Calculated properties

MoReTe4 (P-6m2), at 1.5 GPa by rVV10 => unit cell dimension a 3.627 angstrom, c-axis length 13.62 angstrom, density 8.486 g/cm3, average nearest-neighbor distance 2.744 angstrom, shortest Te–neighbor distance in the first coordination shell 2.721 angstrom, first-shell Te bond distance (max.) 2.766 angstrom
Pb$_{3}$ZnO$_{4}$ (P4mm, tetragonal) by r²SCAN+D3(BJ) => theoretical band gap 1.84 eV
HfSiO$_{4}$ (P2$_{1}$, monoclinic), -2% (001) biaxial strain by PBEsol => first-shell Hf bond distance (max.) 1.946 angstrom, out-of-plane strain ε$_{⊥}$ for the (001) orientation -0.018 %
β-NaS, +0.5% [0001] uniaxial strain by PBE (remark: doubtful) => mean high-frequency relative permittivity 4.055, long-wavelength refractive index n$_{∞}$ averaged over polarisation directions 2.014
Sc3InAlN5 (Cm) by PET-OMAD-S (machine-learned potential) => incompressibility 204 GPa
ordered Ge$_{0.125}$Si$_{0.875}$C (P3m1, trigonal) by PBEsol => average volume per atom 10.5 A^3/atom
Ni$_{5}$Pt$_{4}$Fe$_{3}$ (Amm2, orthorhombic) by PBEsol => formation energy -0.15 eV/atom
ordered VTa$_{0.5}$Nb$_{0.5}$O$_{4}$ (C2/m, monoclinic), +3% [100] uniaxial strain by PBEsol => magnetization M 0.32 μB/atom
tetragonal BiOI (P4/nmm), +0.8% biaxial strain in the (001) plane by r²SCAN+D3(BJ) => average volume per atom 24.7 A^3/atom [experimental value: unstrained BiOI (P4/nmm): volume = 24.16 Å³/atom (diffraction)]
PbSn$_{2}$Si$_{2}$ (R3m, rhombohedral) by SevenNet-0 (machine-learned potential) => formation energy 0.28 eV/atom
ZnSiN$_{2}$ (P3m1, trigonal) by PBE+D3(BJ) (remark: without LO-TO splitting) => ω$_{max}$(Γ) 1008 cm^-1
Ruddlesden-Popper Sr2SnO4 (I4/mmm), -1% biaxial strain in the (100) plane by PET-OMAD-S (machine-learned potential) => E$_{strained}$ − E$_{unstrained}$ 2.606 meV per atom, ⟨σ$_{∥}$⟩ (tension positive) -2.892 GPa
InAlN2 (P3m1), +0.75% biaxial strain in the (0001) plane by SevenNet-0 (machine-learned potential) => E$_{strained}$ − E$_{unstrained}$ 1.507 meV per atom, ⟨σ$_{∥}$⟩ (tension positive) 2.387 GPa
InGaPBi (Pmm2, orthorhombic), in the unit cell of InAlPBi by PBE (remark: doubtful) => density of states N(E) averaged over approximately E$_{F}$ ± 0.2 eV 0.125 states/eV per atom
Lu2YAlO6 (I4/m), on the lattice of Lu2ScAlO6 by PBE (remark: doubtful) => harmonic mean of the directional hole effective masses 1.775 m_e
ScInGaAlO6 (R3) by PBE => average volume per atom 10.8 A^3/atom
RhNb (P4/mmm, tetragonal) by WC => average volume per atom 15.4 A^3/atom [experimental value: volume = 15.38 Å³/atom (diffraction)]
AlHf (P$\bar{6}$m2, hexagonal), +1% [1$\bar{1}$00] uniaxial strain by MS2 => theoretical band gap 0.00 eV
GaAl2N3 (Cm), Cm order with 50% unlike pairs by PET-MAD-S 1.6 (machine-learned potential) => formation energy -1.33 eV/atom
YAlSi2O7 (C2/m), on the lattice of YScSi2O7 by BLYP => theoretical band gap 4.06 eV
FeCuSe$_{2}$ (P3m1, trigonal), -0.75% (0001) biaxial strain by PBE => unit cell dimension a 3.877 angstrom, c-axis length 6.563 angstrom, density 5.392 g/cm3, average nearest-neighbor distance 2.376 angstrom, shortest Se–neighbor distance in the first coordination shell 2.340 angstrom, first-shell Se bond distance (max.) 2.426 angstrom [experimental value: unstrained FeCuSe2 (eskebornite, Pm-3m): density = 5.35 g/cm³ (directly measured)]
CdCl$_{2}$, two-dimensional (2D) nanosheet by SCAN => theoretical minimum direct energy gap 4.609 eV
CuRb$_{2}$Cl$_{4}$ (Cmce, orthorhombic) by vdW-DF-cx => theoretical band gap 0.00 eV
TaSSe (R3m, rhombohedral) by RPBE => density of states N(E) averaged over approximately E$_{F}$ ± 0.2 eV 0.783 states/eV per atom, avg. Fermi velocity v$_{F}$ 2.570 10⁵ m/s
L10 AlTi by EAM (force field) => average volume per atom 17.4 A^3/atom
ordered In$_{0.5}$Ga$_{0.5}$N (P$\bar{4}$m2, tetragonal), uniaxial ε_[110] = +3%, ε$_{⊥}$ = 0 by PET-OMAD-S (machine-learned potential) => E$_{strained}$ − E$_{unstrained}$ 7.593 meV per atom, applied uniaxial stress (σ > 0 for tension) 5.986 GPa
AuCu3-type Tl$_{3}$Y by PBEsol => Poisson's ratio ν$_{H}$ in the Hill approximation 0.342, longitudinal sound velocity v$_{l}$ (polycrystalline) 2.744 km/s, aggregate shear-wave velocity V$_{S}$ 1.345 km/s, Debye temperature from elastic wave velocities 153.2 K
ordered AlP$_{0.5}$As$_{0.5}$ (C2, monoclinic) by PET-MAD-S 1.6 (machine-learned potential) => wavenumber of the lowest-lying optical phonon at the Brillouin zone centre (negative if imaginary) 102.4 cm^-1
ordered In$_{0.5}$Ga$_{0.5}$As$_{0.25}$Sb$_{0.75}$ (Pmm2, orthorhombic) by PET-OMat-S (machine-learned potential) (remark: without LO-TO splitting) => ω$_{max}$(Γ) 210 cm^-1
SnPbSe$_{2}$ (R$\bar{3}$m, rhombohedral), in the unit cell of PbSnS$_{2}$ by PBE => average nearest-neighbor distance 2.947 angstrom, Se-site bond length averaged over the 6 nearest neighbours 2.965 angstrom
ordered Ga$_{0.75}$Al$_{0.25}$As (Cc, monoclinic) by PBE+D3(BJ) (remark: doubtful: it includes the strain energy of another functional's geometry) => energy relative to the Pm ordering 0.015 meV per atom
CsNaSe (P4/nmm, tetragonal) by PBE => average volume per atom 40.7 A^3/atom [experimental value: volume = 33.56 Å³/atom (diffraction)]